Calculations on Hf<sub>2</sub>SrBaO<sub>6</sub> (P4/mmm, No. 123) (P4/mmm order with 67% unlike pairs) with PBE yield a cell volume per atom of 14.6 Å^3/atom.
In experiments on unstrained BN (F-43m), the volume is 5.91 Å³/atom (diffraction). Calculations on boron nitride (P-6m2, No. 187) (+0.5% uniaxial strain along [11-20]) with LDA yield a cell volume per atom of 8.4 Å^3/atom.
With PBE+D3(BJ), we obtain for GaInPAs (R3m, No. 160) (+2.4% biaxial strain in the (0001) plane) a cell volume per atom of 25.6 Å^3/atom.
With LDA, we obtain for InB4Sb5 (R3m) a cell volume per atom of 20.4 Å^3/atom.
With PBE+D3(BJ), we obtain for ReTiS<sub>3</sub>Te (P3m1, No. 156) a cell volume per atom of 19.7 Å^3/atom.
With rev-vdW-DF2, we obtain for MgSnZn2O4 (Cm) (+1.5% uniaxial strain along [001]) a cell volume per atom of 12.6 Å^3/atom.
With SevenNet-l3i5 (machine-learned potential), we obtain for TaSbO<sub>5</sub> (Cmmm, No. 65) a cell volume per atom of 14.1 Å^3/atom.
With MACE-MPA-0 (machine-learned potential), we obtain for ZrTaGe2Si2 (C2) a cell volume per atom of 16.2 Å^3/atom.
Calculations on perovskite rubidium manganese fluoride (Pm-3m, No. 221) (+2.4% biaxial strain in the (001) plane) with PBE yield a cell volume per atom of 16.3 Å^3/atom.
With MS2, we obtain for LaH<sub>2</sub>F (P6/mmm, No. 191) (+1% uniaxial strain along [11-20]) a cell volume per atom of 17.6 Å^3/atom.
Calculations on Nb<sub>2</sub>Ta<sub>4</sub>N<sub>3</sub> (Cm, No. 8) (+2% biaxial strain in the (001) plane) with PET-OMat-S (machine-learned potential) yield a cell volume per atom of 13.8 Å^3/atom.
With PBEsol, we obtain for Pd<sub>2</sub>Pt<sub>2</sub>GeSi<sub>3</sub> (Pm, No. 6) (+2% biaxial strain in the (001) plane) a cell volume per atom of 15.4 Å^3/atom.